Calculated properties

MoNbS$_4$ (P$\bar{6}$m2) by GFN1-xTB (tight binding) -> atomic volume 17.0 Å3/atom
Zr$_2$NdNaO$_6$ (Fm$\bar{3}$m), P = 15 GPa by PET-OMat-S (machine-learned potential) -> atomic volume 13.0 Å3/atom
FeMnBa$_2$O$_6$ (P4/mmm), -1.6% [100] uniaxial strain by PET-OMat-S (machine-learned potential) -> atomic volume 12.9 Å3/atom
Mg3ZnS2Se2 (I4/mmm) by PBE -> atomic volume 19.0 Å3/atom
Co$_3$Ti$_3$Ge$_2$Si (P$\bar{6}$2m), -3% biaxial strain parallel to (0001) by MACE-MPA-0 (machine-learned potential) -> atomic volume 13.2 Å3/atom
SnInAg$_2$ (P4/mmm), +1% biaxial strain parallel to (001) by PBEsol -> atomic volume 20.6 Å3/atom
Co$_5$Fe$_6$Dy$_3$B$_4$ (P6/mmm) by PBE -> atomic volume 12.2 Å3/atom
NbSeTe (P$\bar{6}$m2), P$\bar{6}$m2 chemical order, 35% hetero-pairs by PBE+D3(BJ) -> atomic volume 23.3 Å3/atom
Na4MoWO8 (F-43m) by r²SCAN -> atomic volume 13.3 Å3/atom
NiZn$_2$O$_3$ (P$\bar{3}$m1) by PET-OMat-S (machine-learned potential) -> atomic volume 9.9 Å3/atom
GeBr$_4$ (P$\bar{4}$3m), +3% biaxial strain parallel to (001) by r2SCAN+D3(BJ) -> atomic volume 37.5 Å3/atom; vs observed: unstrained GeBr4 (P21/c): volume = 34.68 Å³/atom (93 K, diffraction)
Nb$_2$Hf$_3$O$_{10}$ (I4/mmm), +2.4% biaxial strain parallel to (001) by r²SCAN -> atomic volume 10.9 Å3/atom
AlBN$_2$ (P$\bar{6}$m2) by r2SCAN+rVV10 -> atomic volume 12.2 Å3/atom
Cd$_2$SSe (P4/mmm), +0.8% [001] uniaxial strain by r2SCAN+D4 -> atomic volume 21.5 Å3/atom
HgSn2 (Fm-3m) by PBEsol -> atomic volume 28.1 Å3/atom
Mg2ZrTiO6 (P4/mmm) by AM05 -> atomic volume 12.3 Å3/atom
SrSc2ZrO6 (R32) by r²SCAN -> atomic volume 12.7 Å3/atom
Ga$_2$In$_2$SSe$_3$ (P3m1), +2.4% biaxial strain parallel to (0001) by LDA -> atomic volume 25.7 Å3/atom
PbSi6C7 (R3m) by GFN1-xTB (tight binding) -> atomic volume 12.0 Å3/atom
GaNi$_8$K$_4$ (C2/m) by PBE -> atomic volume 19.0 Å3/atom
Hf2Zr2S3Se5 (P3m1), +1% biaxial strain in the (0001) plane by PBE+D3(BJ) -> atomic volume 23.7 Å3/atom
rock-salt SrO (Fm$\bar{3}$m) by PBEsol -> atomic volume 16.8 Å3/atom; vs observed: volume = 17.01 Å³/atom (diffraction)
TaBiF$_8$ (Cmmm) by PET-MAD-S 1.6+D3(BJ) (machine-learned potential) -> atomic volume 13.2 Å3/atom
Ir$_3$Mn$_3$La$_2$Ge$_4$ (P2/m) by MACE-MPA-0 (machine-learned potential) -> atomic volume 17.7 Å3/atom